Computed values

At the r2SCAN+rVV10 level, Ag8Cd3Ge4WTe12Se4 (space group Cm) shows a density of 6.04 g/cm³, an energy above competing phases of 118 meV/atom, a cohesive energy of 3.06 eV/atom and a states at Fermi level of 0.04 per eV per atom.

At the the study of a defect in HSE06 (with r2SCAN's lattice and size correction) level, Ti vacancy in Sc2TiO5 (space group Cmc21) shows a defect's donor level by HSE06, below the conduction-band bottom of 3.70 eV, a defect's acceptor level by HSE06, above the valence-band top of 1.73 eV and a defect's deepest level by HSE06, from the nearer band edge of 2.41 eV.

According to HSE06, PbHfO3 (space group I4/m) has a calculated band gap of 3.48 eV. Measurements on PbHfO3 (perovskite, Pbam) find a band gap of 3.4 eV (optical measurement).

At the r2SCAN level, Sr2W2N5 (space group C2/m) shows a formation energy of -0.92 eV per atom.

According to r2SCAN, BePbP2 (space group I-42d) has a formation energy of -0.10 eV per atom.

According to r2SCAN, interstitial Cl in Pd4Ge (space group P-1) has a change of the cell's net moment with one Cl atom added of 0.00 μB.

At the the study of adsorption in HSE06 (starting from r2SCAN+rVV10's structures) level, the (001) face of Sr2SnO4 (space group P42/ncm) shows an adsorption energy of CO by HSE06 of -0.82 eV.

According to r2SCAN+rVV10, a neutral missing Cu atom in KCuTe (space group P4/nmm) has a change of the net moment by a vacancy of 0.00 μB.

According to r2SCAN, SrS3 (space group P-421m) has a calculated band gap of 1.87 eV.

According to the study of doping limits (r2SCAN, against HSE06's band edges), HfGeO4 (space group I41/a) has a n-type doping limit below the conduction-band bottom of 1.31 eV and a p-type doping limit above the valence-band top of 1.14 eV.

At the r2SCAN level, La4Zn2N (space group C2/m) (remark: the magnetic order is undecided) shows a magnetic moment of 0.00 μB per atom.

At the r2SCAN+rVV10 level, the (010) face of HgV2O6 (space group Pbcn) shows a surface energy of 0.50 J/m².

According to the study of a defect (r2SCAN+rVV10, against HSE06's band edges), Li on the Mg site in Mg2Sn2AsP3 (space group C2) has a defect's formation energy in mid-gap, under the growth that favours it of 0.83 eV.

According to HSE06, Mg2Ga2Se2S3 (space group P-3m1) has a calculated least direct gap of 2.52 eV.

According to HSE06, Ca3MgTe4 (space group P4/mmm) has a calculated least direct gap of 2.24 eV.

At the r2SCAN level, CaLu2Te4 (space group P2/m) shows a magnetic moment of 0.00 μB per atom.

According to r2SCAN, the (001) face of Y2ScRu (space group Pnma) has a surface energy of 1.23 J/m².

According to r2SCAN, ordered Ga0.5Al0.5N (space group Pna21) has a formation energy of -1.14 eV per atom.

According to r2SCAN+rVV10, HfNi3 (space group Pmmn) has a volume of 12.6 Å³ per atom.

At the r2SCAN level, the (011) face of Ca2Ga3Si (space group Pmm2) shows a surface energy of 1.04 J/m².

According to r2SCAN, against HSE06's band edges, the Cl interstitial in TaNbO5 (space group Pnma) has a defect's donor level, below the conduction-band bottom of 2.38 eV, a defect's deepest level, from the nearer band edge of 1.56 eV and a defect's acceptor level, above the valence-band top of 1.56 eV.

According to the study of a defect (r2SCAN, against HSE06's band edges), N on the O site in KBiW2O8 (space group C2/c) has a defect's formation energy in mid-gap, under the growth that favours it of 2.44 eV.

At the r2SCAN+rVV10 level, Li2Ni3Sb2 (space group R3m) shows a density of 7.15 g/cm³, an energy above competing phases of 26 meV/atom, a cohesive energy of 3.72 eV/atom and a states at Fermi level of 0.52 per eV per atom.

According to r2SCAN+rVV10, TmAgTe2 (space group P3m1) has a formation energy of -1.01 eV per atom.